{"compound": "GeMgN2", "space_group": "P3m1, trigonal", "observed": "GeMgN2 (Pna21): band gap 4.28 eV (film, optical transmittance)", "method": "SCAN", "calculated band gap [eV]": 0.47}
{"compound": "AlBNP", "space_group": "P3m1, trigonal", "system": "(0001)-plane biaxial strain: +2.4%, cell clamped out of plane", "method": "GW (G₀W₀@PBE)", "calculated smallest valence-to-conduction band gap at the same k-point [eV]": 2.230}
{"compound": "CuAu-ordered Ga0.5Al0.5As", "space_group": "P-4m2, tetragonal", "method": "GGA-PBEsol", "compression modulus [GPa]": 71}
{"compound": "GaN2Y", "space_group": "P3m1, trigonal", "method": "GGA-PBEsol", "remark": "doubtful", "average electronic part of the relative permittivity": 7.385, "n∞ (orientational average)": 2.717}
{"compound": "cubic F2Hg", "method": "r²SCAN+rVV10", "shear modulus (VRH average) [GPa]": 20.90, "Young's modulus (Voigt–Reuss–Hill average) [GPa]": 59.01, "elastic stiffness c11 [GPa]": 162.0, "elastic stiffness c12 [GPa]": 85.52, "elastic stiffness c44 [GPa]": 13.62}
{"compound": "ordered Si0.5Ge0.5", "space_group": "P-3m1, trigonal", "method": "GGA-PBEsol", "shear modulus (VRH average) [GPa]": 53.07, "Young's modulus (Voigt–Reuss–Hill average) [GPa]": 130.7, "elastic stiffness c11 [GPa]": 159.3, "elastic stiffness c12 [GPa]": 49.97, "elastic stiffness c13 [GPa]": 31.52, "elastic stiffness c33 [GPa]": 185.6}
{"compound": "h-NSc", "method": "BLYP", "orientationally averaged effective hole mass (harmonic average) [m0]": 0.344}
{"compound": "rock salt SY", "space_group": "Fm-3m, cubic", "system": "under an applied pressure of 1 GPa", "observed": "SY (Fm-3m) at ambient pressure: volume 20.65 Å³/atom (diffraction)", "method": "GGA-PBE", "cell volume per atom [A^3/atom]": 20.9}
{"compound": "antifluorite Rb2Te", "space_group": "Fm-3m, cubic", "system": "under uniaxial strain of -2% in the [001] direction", "method": "GGA-PBEsol", "speed of sound (longitudinal, polycrystalline) [km s⁻¹]": 2.498, "aggregate shear-wave velocity VS [km s⁻¹]": 1.306, "Debye temperature from elastic constants [K]": 118.4}
{"compound": "ZnTe", "space_group": "F-43m", "observed": "band gap 2.39 eV (2 K)", "method": "GW (G₀W₀@PBE)", "calculated smallest valence-to-conduction band gap at the same k-point [eV]": 2.270}
{"compound": "AlNiRuTa", "space_group": "P4mm, tetragonal", "method": "MACE-MPA-0 (machine-learned potential)", "remark": "doubtful: it relaxed to a cell whose proportions differ from the given one's by over 8%", "compression modulus [GPa]": 205}
{"compound": "C2PdRb2", "space_group": "P-3m1, trigonal", "observed": "volume 26.30 Å³/atom (diffraction)", "method": "GGA-PBEsol", "cell volume per atom [A^3/atom]": 25.8}
{"compound": "Lu", "space_group": "P63/mmc, hexagonal", "system": "under uniaxial strain of +1% in the [0001] direction", "observed": "unstrained Lu (P63/mmc): volume 29.69 Å³/atom (diffraction)", "method": "r²SCAN", "cell volume per atom [A^3/atom]": 29.2}
{"compound": "sphalerite (SZn)", "system": "ε_biax = +2.4% in the (001) plane", "observed": "unstrained SZn (sphalerite, F-43m): shear modulus 32.3 GPa, Poisson's ratio 0.29 (CVD material), longitudinal speed of sound 5.36 km/s; unstrained SZn (zincblende, F-43m): Young's modulus 75 GPa", "method": "GGA-PBEsol", "shear modulus (VRH average) [GPa]": 34.22, "Young's modulus (Voigt–Reuss–Hill average) [GPa]": 88.90, "energy relative to the unstrained structure [meV per atom]": 5.316, "Poisson's ratio from the Hill-averaged bulk and shear moduli": 0.299, "speed of sound (longitudinal, polycrystalline) [km s⁻¹]": 5.359}
{"compound": "ordered AlP0.5Sb0.5", "space_group": "R3m, rhombohedral", "method": "r²SCAN", "cell volume per atom [A^3/atom]": 24.7}
{"compound": "ε-NTa", "space_group": "P-62m, hexagonal", "system": "under an applied pressure of 9 GPa", "method": "GGA-PBEsol", "ρλ product along [001] [10⁻¹⁶ Ω m²]": 36.30}
{"compound": "alpha-NiS", "system": "uniaxial ε_[1-100] = -2.4%, ε⊥ = 0", "method": "GGA-PBEsol", "DOS within ~0.2 eV of EF [states/eV per atom]": 0.596, "polarization-averaged intraband plasma energy [eV]": 4.710, "product of resistivity and electron mean free path, averaged over directions [10⁻¹⁶ Ω m²]": 10.43, "energy relative to the unstrained structure [meV per atom]": 4.860, "σ (uniaxial, tension positive) [GPa]": -5.313}
{"compound": "ordered Ge0.375Si0.625", "space_group": "P-4m2, tetragonal", "method": "GGA-PBEsol", "shear modulus (VRH average) [GPa]": 58.60, "Young's modulus (Voigt–Reuss–Hill average) [GPa]": 142.8, "elastic stiffness c11 [GPa]": 170.9, "elastic stiffness c12 [GPa]": 27.96, "elastic stiffness c13 [GPa]": 55.08}
{"compound": "rock salt BrNa", "observed": "band gap 7.5 eV (NaCl structure, approximate value)", "method": "GW (G₀W₀@PBE)", "calculated band gap [eV]": 6.58}
{"compound": "CdGaInTe4", "space_group": "I-4, tetragonal", "method": "GGA-PBEsol", "orientationally averaged effective hole mass (harmonic average) [m0]": 0.174, "shear modulus (VRH average) [GPa]": 16.48, "Young's modulus (Voigt–Reuss–Hill average) [GPa]": 41.65, "elastic stiffness c11 [GPa]": 43.20, "elastic stiffness c12 [GPa]": 23.41, "elastic stiffness c13 [GPa]": 22.04}
{"compound": "WMoCAl", "space_group": "P3m1", "method": "GGA-PBEsol", "compression modulus [GPa]": 238}
{"compound": "BIn3Sb4", "space_group": "P-43m, cubic", "method": "GGA-PBEsol", "formation energy from the elements [eV atom⁻¹]": 0.17}
{"compound": "half-Heusler HfPdSn", "space_group": "F-43m", "method": "GW (G₀W₀@PBE)", "calculated band gap [eV]": 0.70}
{"compound": "L12 PbPt3", "space_group": "Pm-3m, cubic", "observed": "volume 16.71 Å³/atom (diffraction)", "method": "PET-OMAD-S (machine-learned potential)", "cell volume per atom [A^3/atom]": 16.8}
{"compound": "AlGa2N3", "space_group": "I-4m2, tetragonal", "system": "ε_biax = +1% in the (001) plane", "method": "GGA-PBEsol", "compression modulus [GPa]": 186}
{"compound": "2H graphite (C)", "observed": "band gap 0.0 eV (graphite, 0 K)", "method": "HSEsol", "calculated band gap [eV]": 0.00}
{"compound": "ordered Ga0.5Al0.5Sb", "space_group": "R-3m, rhombohedral", "method": "GGA-PBE", "calculated band gap [eV]": 0.00}
{"compound": "N2NbZr", "space_group": "P4/nmm, tetragonal", "method": "GGA-PBEsol", "elastic stiffness c33 [GPa]": 637.5, "elastic stiffness c44 [GPa]": 85.42, "Poisson's ratio from the Hill-averaged bulk and shear moduli": 0.284, "speed of sound (longitudinal, polycrystalline) [km s⁻¹]": 7.885, "aggregate shear-wave velocity VS [km s⁻¹]": 4.334, "Debye temperature from elastic constants [K]": 643.8}
{"compound": "HfPtRuSi2", "space_group": "I-4m2, tetragonal", "method": "PET-OMAD-S (machine-learned potential)", "shear modulus (VRH average) [GPa]": 92.86, "Young's modulus (Voigt–Reuss–Hill average) [GPa]": 241.3, "elastic stiffness c11 [GPa]": 288.2, "elastic stiffness c12 [GPa]": 175.0, "elastic stiffness c13 [GPa]": 129.8, "elastic stiffness c33 [GPa]": 358.0}
{"compound": "diamond cubic Si", "observed": "bulk modulus 98 GPa (diamond)", "method": "PET-OMAD-S (machine-learned potential)", "compression modulus [GPa]": 88}
{"compound": "B1 CaS", "system": "under uniaxial strain of -1% in the [001] direction", "method": "r²SCAN+rVV10", "remark": "doubtful", "electron effective mass [m0]": 0.41}
{"compound": "Si5Sn", "space_group": "R32, rhombohedral", "method": "vdW-DF-cx", "calculated band gap [eV]": 0.00}